Computed values

| crystal | symmetry | system | method | remark | electron affinity [eV] | experiment |
|---|---|---|---|---|---|---|
| α-GeS | - | 2D sheet, thickness 1 layer | LDA | - | 3.52 | GeS (Pnma): electron affinity = 4.11 eV (photoemission ionisation energy minus band gap) |
| (110) NbN surface | I41md, no. 109 | 7.1-Å-thick slab | HSE06 | - | 2.42 | - |
| (0001) AlGaO3 surface | R-3, no. 148 | 4.4-Å-thick slab | PBEsol | - | 3.11 | - |
| KNO3 | R3m | (11-20) surface, 11.0 Å film | PBE | - | 3.13 | - |
| WSSe | R3m, no. 160 | 2D sheet, 3 ML | PBE+D3(BJ) | doubtful | 5.06 | - |
| (11-20) In2Al3AsSb4 surface | R3m, no. 160 | 4.4-Å-thick slab | PBE+D3(BJ) | - | 3.71 | - |
| SnBiSbTe4 | R3m, no. 160 | 2D sheet, 2 ML | LDA | doubtful | 4.61 | - |
| (11-20) ordered Ga0.5Al0.5Sb surface | R3m, no. 160 | 4.4-Å-thick slab | HSE06 | - | 3.58 | - |
| (010) InI surface | Cmcm, no. 63 | 6.2-Å-thick slab | r2SCAN | - | 2.51 | - |
| (100) ordered Mg0.2Zn0.8O surface | I-4, no. 82 | 14.4-Å-thick slab | PBE | - | 4.53 | Mg0.2Zn0.8O (P63mc): electron affinity = 3.7 eV (film, UPS and UV-vis Tauc gap) |
| (110) chalcopyrite CuGaTe2 surface | - | 8.6-Å-thick slab | PBE | - | 3.86 | - |
| 1T-SnSSe | - | 2D sheet, 3 ML | r2SCAN+rVV10 | doubtful | 5.77 | - |